First-principles data

According to WC, Pt5Cu (space group P4/mmm) (on the lattice of Au5Cu) has a density of states within about 0.2 eV of the Fermi level of 1.717 states/eV per atom.

According to HSE06 hybrid DFT, orthorhombic dicalcium cuprate (space group Immm, no. 71) (+2% (100) biaxial strain) has a density of states within about 0.2 eV of the Fermi level of 0.089 states/eV per atom, an energy relative to the unstrained cell of 10.98 meV/atom and a mean in-plane stress, positive in tension of 6.783 GPa.

At the DFT (PBEsol) level, tetragonal LiZn2GaPb (space group I-4m2, no. 119) shows a density of states within about 0.2 eV of the Fermi level of 0.340 states/eV per atom.

At the DFT-LDA level, Cu2NiCo (space group P4/mmm) shows a density of states within about 0.2 eV of the Fermi level of 1.491 states/eV per atom, a mean Fermi velocity of 1.957 10⁵ m/s, a spin polarisation near the Fermi level of -72.34 % and a largest spin moment on one atom of 1.355 μB.

According to rVV10, tetragonal Y2Sc2CAs2 (space group I4/mmm, no. 139) has a density of states within about 0.2 eV of the Fermi level of 0.902 states/eV per atom.

At the DFT (PBEsol) level, tetragonal VNb2 (space group I4/mmm, no. 139) shows a density of states within about 0.2 eV of the Fermi level of 1.553 states/eV per atom, a mean Fermi velocity of 3.981 10⁵ m/s, a Drude plasma energy (mean over directions) of 7.384 eV, a Drude plasma energy (in the basal plane) of 7.733 eV, a Drude plasma energy (along c) of 6.630 eV and a resistivity times mean free path, ρλ (mean over directions) of 4.588 10⁻¹⁶ Ω m².

At the HSE06 hybrid DFT level, HfNbGe2 (space group R-3m) shows a density of states within about 0.2 eV of the Fermi level of 0.453 states/eV per atom and a mean Fermi velocity of 4.834 10⁵ m/s.

At the r2SCAN meta-GGA level, hexagonal Mn3Ge (space group P6_3/mmc, no. 194) (uniaxial strain ∥ [0001]: -2.25%, transverse dimensions constant) shows a density of states within about 0.2 eV of the Fermi level of 0.674 states/eV per atom, a spin polarisation near the Fermi level of -17.54 %, a largest spin moment on one atom of 3.487 μB, an energy relative to the unstrained cell of 4.104 meV/atom and a uniaxial stress, positive in tension of -4.200 GPa. As measured, unstrained Mn3Ge (hexagonal, breathing kagome, P63/mmc) has an ordered moment of 2.2 μB (for Mn, 10 K, polarized neutron diffraction).